Simulation summary

- zirconium disilicide in #180: WC volume 16.5 Å³/atom; vs experiment: ZrSi2 (Cmcm): volume = 16.79 Å³/atom (diffraction)
- MgRuPtAl in #216: GGA-PBEsol volume 14.0 Å³/atom
- GaPOS3 in #1, +2.4% axial strain in the [001] direction: r2SCAN+rVV10 volume 20.7 Å³/atom
- ReNiB2 in #38: GGA-PBEsol volume 9.0 Å³/atom
- barium aluminum tantalate in #225, +0.5% axial strain in the [001] direction: PET-OMAD-S+D3(BJ) (machine-learned potential) volume 12.3 Å³/atom
- CdSiTeO6 in #149: LAK volume 11.6 Å³/atom
- PbBrI in #166, ε_biax = -1% in the (0001) plane: PET-OMAD-S+D3(BJ) (machine-learned potential) volume 34.9 Å³/atom
- La2Br4ICl in Amm2: GGA-PBEsol volume 32.2 Å³/atom
- LaAg2Al2 in #139, +1% axial strain in the [110] direction: MACE-MPA-0 (machine-learned potential) volume 21.9 Å³/atom
- TiNbC2 in R3m: TM volume 10.8 Å³/atom
- Al2Ir in Pmmm: r2SCAN+D3(BJ)-ATM+SOC volume 14.0 Å³/atom
- LaCuAl3 in #107: DFT-LDA volume 18.7 Å³/atom